tetragonal Al$_{3}$GaP$_{2}$Sb$_{2}$ (P$\bar{4}$m2, #115) by DFT-r2SCAN -> lowest optical phonon at the zone centre (negative if imaginary) 58.00 cm⁻¹
orthorhombic CdCu$_{2}$HfS$_{2}$Se$_{2}$ (Fmm2, #42) by DFT-HSE06 -> volume 23 Å³ per atom
orthorhombic CaYZn$_{2}$Ga$_{4}$ intermetallic (Amm2, #38) by DFT-PBEsol -> density of states within about 0.2 eV of the Fermi level 0.356 states/eV per atom
monoclinic scandium oxide (C2/m, #12) by DFT-HSE06 -> volume 12 Å³ per atom [observed: Sc2O3 (Ia-3): volume = 11.80 Å³/atom (diffraction)]